First-principles data

tetragonal perovskite BaTiO3 by DFT (PBEsol) -> lowest zone-center optical phonon frequency (negative if imaginary) -118.6 cm-1
ZrCr2N3 in #164, keeping the ZrTi2N3 lattice by optB86b-vdW (remark: doubtful) -> density of states within about 0.2 eV of the Fermi energy 0.240 states/eV per atom, spin polarization ratio near the Fermi energy -13.13 %
ordered K0.5Li0.5TaO3 in #155 by DFT (PBEsol) -> electron effective mass 0.48 m0
Mg2CdHg3O6 in P3m1 by optB88-vdW (remark: doubtful) -> density of states within about 0.4 eV of the Fermi energy 0.055 states/eV per atom
Na14MnCoO9 in #143 by PBE+U -> magnetic moment per atom 0.32 μB/atom
RhIr2NbO8 in #44 by LAK -> density of states within about 0.4 eV of the Fermi energy 0.327 states/eV per atom
ordered Si0.5Ge2.5Sb4 in #6 by rev-vdW-DF2 (remark: doubtful: it includes the strain energy of another functional's geometry) -> E_form 0.27 eV/atom
NbSiC2 in #156, biaxial ε∥ = +1%, (0001) plane by LAK -> density of states within about 0.2 eV of the Fermi energy 0.289 states/eV per atom
MnZnTe2 in #115, biaxial ε∥ = -0.75%, (001) plane by DFT (PBEsol) -> magnetic moment per atom 0.00 μB/atom
Fe7CoPdNi5 in #99 by rSCAN (remark: doubtful: it includes the strain energy of another functional's geometry) -> E_form -0.06 eV/atom
Ba2LaMn3O7 in Pmmm by r2SCAN meta-GGA -> magnetic moment per atom 1.00 μB/atom
CoNiIn in #156 by DFT (PBEsol) -> density 9.692 g/cm3, nearest-neighbor distance averaged over all atoms 2.532 Å, cell length a 4.204 Å, lattice parameter c 5.205 Å, mean distance d_avg of the 11 nearest atoms from the In site 2.677 Å
Ni2InSb in #225 by DFT (PBEsol) -> lowest zone-center optical phonon frequency (negative if imaginary) 74.81 cm-1
Ga2AsCl in #31 by PET-MAD-S 1.6 (machine-learned potential) (remark: without LO-TO splitting) -> ω_max(Γ) 297 cm-1
FeAsS in P21/c, -3% biaxial strain in the (100) plane by DFT (PBE) (remark: doubtful) -> d_max from S to its first coordination shell 2.360 Å, out-of-plane strain normal to (100) 1.066 %
Ba4PbTi5O15 in #123, -1.5% strain applied along the [110] axis by DFT (PBE) -> strain energy per atom 2.592 meV/atom, σ (uniaxial, tension positive) -4.087 GPa
K5AuCO in #160 by PBE+D3(BJ) -> cell volume per atom 32.5 Å³ per atom
TiPdSi2 in #31 by PET-MAD-S 1.6 (machine-learned potential) -> Hill-averaged shear modulus GH 48.05 GPa, polycrystalline Young's modulus (Hill) 129.3 GPa
Zr3Si3N8 in P-6 by DFT (PBE) -> density 4.023 g/cm3, nearest-neighbor distance averaged over all atoms 1.843 Å, cell length a 8.405 Å, lattice parameter c 3.171 Å, mean distance d_avg of the 4 nearest atoms from the Zr site 2.047 Å
Mn in #225 by MEAM (force field) -> cell volume per atom 12.5 Å³ per atom; vs measured: Mn (I-43m): volume = 12.20 Å³/atom (diffraction)
BAl5N6 in R32 by MACE-MPA-0+D3(BJ) (machine-learned potential) -> E_form -1.27 eV/atom
wurtzite InAs in P63mc by GFN1-xTB (tight binding) -> cell volume per atom 28.1 Å³ per atom; vs measured: InAs (F-43m): volume = 27.79 Å³/atom (diffraction)
Ga2AlN2Sb in #156 by r2SCAN meta-GGA (remark: doubtful) -> density of states within about 0.2 eV of the Fermi energy 0.223 states/eV per atom
Mn3Co3Sn2 in #38, biaxial ε∥ = -2%, (001) plane by DFT-LDA -> magnetic moment per atom 1.10 μB/atom